DFT results

crystal; symmetry; case; experiment; theory; remark; result
cubic AgCl₆Na₂Rh; Fm3̄m; -; -; LDA; doubtful: it includes the strain energy of another functional's geometry; ΔE_f -1.19 eV atom⁻¹
rhombohedral In₄SSb₄Zn; R3m; -; -; HSE06; doubtful: it includes the strain energy of another functional's geometry; ΔE_f -0.27 eV atom⁻¹
tetragonal Bi₂O₂Se; I4/mmm; uniaxial strain ε = +1.5% along [100]; unstrained Bi2O2Se (I4/mmm): volume 18.49 Å³/atom (diffraction); PET-MAD-S 1.6 (machine-learned potential); -; cell volume per atom 18.7 Å³ per atom
tetragonal CuScZr; P4/nmm; -; -; WC; -; electronic DOS in a window of about ±0.2 eV centered on the Fermi energy 1.239 states/eV per atom
tetragonal Fe₅Pt₂Rh; I4/mmm; under biaxial strain of -1% in the (001) plane; -; r2SCAN; -; magnetization M 2.01 μB per atom
tetragonal BaNiP₄Pd; I4̄m2; uniaxial strain ε = -1.5% along [100]; -; r²SCAN+rVV10; -; cell volume per atom 18.5 Å³ per atom
rhombohedral Ga₃Rh₄Zr; R3̄m; -; -; BEEF-vdW; -; electronic DOS in a window of about ±0.2 eV centered on the Fermi energy 0.567 states/eV per atom
tetragonal Al₂S₄Sr; I422; -; -; MVS; -; conduction-band effective mass 0.60 m0
Ba2IrPdO6; Fm-3m; on the lattice of Ba2IrNiO6; -; CHGNet 0.3.0 (machine-learned potential); -; "elastic stiffness c11 -59.29 GPa; elastic stiffness c12 241.5 GPa; elastic stiffness c44 37.64 GPa"
rhombohedral CaLa₂O₆Ti; R3̄; -; -; HSE06; -; "strong optical absorption onset E_onset at 10 μm⁻¹ 5.324 eV; R(589 nm) 12.26 %; index of refraction n for 589 nm light 2.077; extinction coefficient k at 589 nm 0.000; index of refraction n for 193 nm light 2.486; extinction coefficient k at 193 nm 0.805"
tetragonal Cr₄Ta₅W; P4/mmm; -; -; MACE-MPA-0 (machine-learned potential); -; ΔE_f -0.03 eV atom⁻¹
tetragonal Au₅SbSn; P4/mmm; -; -; SevenNet-0 (machine-learned potential); -; "elastic stiffness c44 1.75 GPa; polycrystalline Poisson's ratio ν (Hill average) 0.474; aggregate compressional wave velocity V_P 2.608 km s⁻¹; isotropic aggregate V_S 0.577 km s⁻¹; Debye temperature Θ_D from the average sound velocity 70.65 K"
Mg2Ag3Cd3; P-6m2; +1.6% uniaxial strain along [1-100]; -; r²SCAN+rVV10; -; theoretical bandgap energy 0.00 eV
rhombohedral BrCsF₆; R3̄m; -; BrCsF6 (R-3): volume 17.48 Å³/atom (diffraction); PBEsol; doubtful; cell volume per atom 18.8 Å³ per atom
trigonal AsB₃GaN₃; P3m1; -; -; SevenNet-l3i5 (machine-learned potential); -; softest optical mode frequency at q = 0 (negative if unstable) -337.5 1/cm
tetragonal C₂₄H₂₀Si; P4̄2₁c; under biaxial strain of -1% in the (110) plane; -; r²SCAN50; doubtful: the cell may not be fully relaxed; theoretical minimum direct energy gap 7.656 eV